DFT-PBEsol run on cubic ScNiP (F4̄3m, cubic) (remark: without LO-TO splitting) finished: maximum zone-center phonon frequency (no LO-TO splitting) = 317 cm⁻¹
MACE-MPA-0 (machine-learned potential) run on monoclinic NbTa₂Ge₂Si₄ (C2, monoclinic) (remark: without LO-TO splitting) finished: maximum zone-center phonon frequency (no LO-TO splitting) = 348 cm⁻¹
DFT-PBE run on tetragonal V₂CN (P4/mmm, tetragonal), biaxially strained by -2.4% in the (110) plane, cell otherwise fixed (remark: without LO-TO splitting) finished: maximum zone-center phonon frequency (no LO-TO splitting) = 667 cm⁻¹
DFT-PBEsol run on rhombohedral Ba₂PCl (R3̄m, rhombohedral), under biaxial strain of -1.5% in the (101̄0) plane (remark: without LO-TO splitting) finished: maximum zone-center phonon frequency (no LO-TO splitting) = 223 cm⁻¹
MACE-MPA-0 (machine-learned potential) run on tetragonal NbPtSiP (P4/nmm, tetragonal) (remark: without LO-TO splitting) finished: maximum zone-center phonon frequency (no LO-TO splitting) = 303 cm⁻¹
DFT (r2SCAN) run on GeSi5 (I-4m2) (remark: without LO-TO splitting) finished: maximum zone-center phonon frequency (no LO-TO splitting) = 504 cm⁻¹
DFT-PBE run on trigonal InGaPSb (P3m1, trigonal) (remark: without LO-TO splitting) finished: maximum zone-center phonon frequency (no LO-TO splitting) = 294 cm⁻¹
DFT-PBE run on CsCl-type LiAg (remark: without LO-TO splitting) finished: maximum zone-center phonon frequency (no LO-TO splitting) = 314 cm⁻¹
DFT-PBEsol run on tetragonal PbLaAlO₄ (I4mm, tetragonal) (remark: without LO-TO splitting) finished: maximum zone-center phonon frequency (no LO-TO splitting) = 643 cm⁻¹
GFN1-xTB (tight binding) run on GaAl4P5 (Imm2) (remark: without LO-TO splitting) finished: maximum zone-center phonon frequency (no LO-TO splitting) = 400 cm⁻¹
Vashishta (force field) run on coesite (silicon dioxide), under biaxial strain of -1.5% in the (001) plane (remark: without LO-TO splitting) finished: maximum zone-center phonon frequency (no LO-TO splitting) = 582 cm⁻¹ [measured: unstrained SiO2 (rutile (stishovite), P42/mnm): highest zone-centre phonon 967 cm⁻¹ (Raman scattering)]
SevenNet-0+D3(BJ) (machine-learned potential) run on gamma-gallium(II) selenide (R3m, rhombohedral), biaxially strained by +2% in the (0001) plane, cell otherwise fixed (remark: without LO-TO splitting) finished: maximum zone-center phonon frequency (no LO-TO splitting) = 275 cm⁻¹ [measured: unstrained GaSe (γ, R3m): highest zone-centre phonon 307.4 cm⁻¹ (single crystal, 298 K, A1 mode, Raman scattering)]
DFT-PBEsol run on tetragonal Ag₂Cd (I4/mmm, tetragonal), under biaxial strain of -0.75% in the (001) plane (remark: without LO-TO splitting) finished: maximum zone-center phonon frequency (no LO-TO splitting) = 139 cm⁻¹
MACE-MPA-0 (machine-learned potential) run on hexagonal titanium monocarbide (P6₃/mmc, hexagonal) (remark: without LO-TO splitting) finished: maximum zone-center phonon frequency (no LO-TO splitting) = 604 cm⁻¹
DFT-PBEsol run on rutile hafnia (P4₂/mnm, tetragonal), uniaxial [100] strain of -1% (remark: without LO-TO splitting) finished: maximum zone-center phonon frequency (no LO-TO splitting) = 802 cm⁻¹ [measured: unstrained HfO2 (P21/c): highest zone-centre phonon 773 cm⁻¹ (Raman scattering)]
Tersoff (force field) run on 4H-silicon carbide (P6₃mc, hexagonal), under biaxial strain of +1% in the (0001) plane (remark: without LO-TO splitting) finished: maximum zone-center phonon frequency (no LO-TO splitting) = 981 cm⁻¹ [measured: unstrained SiC (3-layer polytype, F-43m): highest zone-centre phonon 795 cm⁻¹ (Raman)]
DFT (LDA) run on hexagonal MoSeTe (P6̄m2, hexagonal), under biaxial strain of -1% in the (0001) plane (remark: without LO-TO splitting) finished: maximum zone-center phonon frequency (no LO-TO splitting) = 341 cm⁻¹
PET-OMat-S (machine-learned potential) run on monoclinic Ag₄CuNiSn₂ (Pm, monoclinic) (remark: without LO-TO splitting) finished: maximum zone-center phonon frequency (no LO-TO splitting) = 175 cm⁻¹
PET-OMat-S (machine-learned potential) run on Pb2ZrTiO6 (P4mm) (remark: without LO-TO splitting) finished: maximum zone-center phonon frequency (no LO-TO splitting) = 795 cm⁻¹
MACE-MPA-0 (machine-learned potential) run on orthorhombic TiPbCSn (Pmm2, orthorhombic) (remark: without LO-TO splitting) finished: maximum zone-center phonon frequency (no LO-TO splitting) = 485 cm⁻¹
PET-OMat-S (machine-learned potential) run on monoclinic Al₄PAs₂Sb (Cm, monoclinic) (remark: without LO-TO splitting) finished: maximum zone-center phonon frequency (no LO-TO splitting) = 403 cm⁻¹
EAM (force field) run on orthorhombic W₃Pt₂Al₄ (C222, orthorhombic) (remark: doubtful: it relaxed to a cell whose proportions differ from the given one's by over 8%; without LO-TO splitting) finished: maximum zone-center phonon frequency (no LO-TO splitting) = 299 cm⁻¹
DFT-PBEsol run on orthorhombic hafnium titanate (Pmc2₁, orthorhombic), under biaxial strain of +0.75% in the (100) plane (remark: without LO-TO splitting) finished: maximum zone-center phonon frequency (no LO-TO splitting) = 963 cm⁻¹
SevenNet-0 (machine-learned potential) run on orthorhombic TaZrTi₂O₈ (Cmm2, orthorhombic) (remark: without LO-TO splitting) finished: maximum zone-center phonon frequency (no LO-TO splitting) = 683 cm⁻¹
DFT-PBEsol run on tetragonal Ca₂ZrTiO₆ (I4/m, tetragonal) (remark: without LO-TO splitting) finished: maximum zone-center phonon frequency (no LO-TO splitting) = 821 cm⁻¹
DFT (LDA) run on Cu3Zn3OS5 (P3m1) (remark: without LO-TO splitting) finished: maximum zone-center phonon frequency (no LO-TO splitting) = 670 cm⁻¹
DFT-PBE run on SiGe (Pmma), +2.4% biaxial strain in the (100) plane (remark: without LO-TO splitting) finished: maximum zone-center phonon frequency (no LO-TO splitting) = 455 cm⁻¹ [measured: Si0.5Ge0.5 (diamond-type random alloy, Fd-3m): highest zone-centre phonon 490 cm⁻¹ (film, 300 K, Raman scattering)]
Tersoff (force field) run on orthorhombic Ge₃Si₅ (Amm2, orthorhombic), under biaxial strain of +3% in the (001) plane (remark: without LO-TO splitting) finished: maximum zone-center phonon frequency (no LO-TO splitting) = 481 cm⁻¹
Tersoff (force field) run on GeSi3 (P3m1), +1.2% biaxial strain in the (0001) plane (remark: without LO-TO splitting) finished: maximum zone-center phonon frequency (no LO-TO splitting) = 505 cm⁻¹ [measured: Si0.75Ge0.25 (diamond-type random alloy, Fd-3m): highest zone-centre phonon 502 cm⁻¹ (film, 300 K, Raman scattering)]
PET-OMat-S (machine-learned potential) run on trigonal Ru₂Ni (P3̄m1, trigonal) (remark: without LO-TO splitting) finished: maximum zone-center phonon frequency (no LO-TO splitting) = 241 cm⁻¹
DFT-PBEsol run on C11b Hf₂Cu (remark: without LO-TO splitting) finished: maximum zone-center phonon frequency (no LO-TO splitting) = 162 cm⁻¹
CHGNet 0.3.0 (machine-learned potential) run on ferroelectric sodium nitrite, uniaxial [010] strain of +1.6% (remark: without LO-TO splitting) finished: maximum zone-center phonon frequency (no LO-TO splitting) = 1265 cm⁻¹ [measured: unstrained NaNO2 (ferroelectric, Imm2): highest zone-centre phonon 1320 cm⁻¹ (298 K, nu1 internal mode, A1; only TO frequencies listed)]